Computed values

Crystal & Space group & System & Functional & Remark & Result & experiment \\
\hline
Al₃LaO₆ & C2/c & O self-interstitial (Oᵢ) & r2SCAN, against HSE06's band edges & - & donor ionization energy 4.55 eV; EA − EV 2.40 eV; depth ΔE of the deepest defect level from the closer of Ec and Ev 2.40 eV & - \\
Al₂Zn₂S₅ & C2 & - & r2SCAN, harmonic & - & r2SCAN frequency of the lowest optical mode at Γ (negative values denote imaginary frequencies) 72 cm-1; highest optical phonon frequency at the Gamma point calculated with r2SCAN without LO/TO splitting 481 cm-1; highest r2SCAN phonon frequency 505 cm-1; mean phonon wavenumber at the r²SCAN level 255 cm-1; edge wavenumber ratio ν_high/ν_low for the first gap in the r2SCAN lattice vibration spectrum (1 in the absence of a gap) 1.12; vibrational zero-point energy at the r²SCAN level 47.5 meV atom⁻¹ & - \\
Li₂WO₆Te & P2₁/c & - & r2SCAN+rVV10 & - & ΔHf -2.05 eV/atom & - \\
cubic strontium titanate & Pm-3m & interstitial Al atom (Alᵢ) & a hydrogen-like model (on r2SCAN's band mass) & a hydrogen-like estimate & donor ionization energy 0.00 eV; depth ΔE of the deepest defect level from the closer of Ec and Ev 0.01 eV & - \\
Al₁₅FeSb₁₂As₄ & R3m & - & r2SCAN+rVV10 & - & theoretical density 4.21 g/cm³; energy relative to competing phases 71 meV atom⁻¹; cohesion energy 3.59 eV/atom & - \\
RhMo₁₆W₁₅ & F-43m & - & DFT-r2SCAN & - & volume per atom 15.7 Å^3/atom & - \\
AlLaCa & P6₃/mmc & (11-23) surface plane & DFT-r2SCAN & - & electron work function 2.89 eV & - \\
Zn2SeS & P-4m2 & pH: 7 & a Pourbaix diagram (r2SCAN+rVV10, with tabulated energies of ions and oxides) & - & thermodynamic driving force for aqueous decomposition at pH 7 and a potential of 1.23 V 3.21 eV/atom; proportion of atoms other than O and H forming aqueous or gaseous species at 1.23 V and pH 7 100 %; V(O-containing solid products)/V(parent) at pH 7, E = 1.23 V 0.0 & - \\
NiCoTi₂ & P4/mmm & (110) surface plane & RPBE & - & DFT-RPBE adsorption energy Ead of molecularly adsorbed CO₂ -1.81 eV & - \\
ZrHf₇Sr₈N₁₆ & C2/m & - & r2SCANh & - & theoretical density 8.24 g/cm³; energy relative to competing phases 13 meV atom⁻¹ & - \\
Sn₂Zr & P6₂22 & - & DFT-r2SCAN & - & ΔHf -0.43 eV/atom & - \\
InY₂ & P6₃/mmc & - & DFT-PBEsol & - & volume per atom 27.2 Å^3/atom & volume 28.26 Å³/atom (diffraction) \\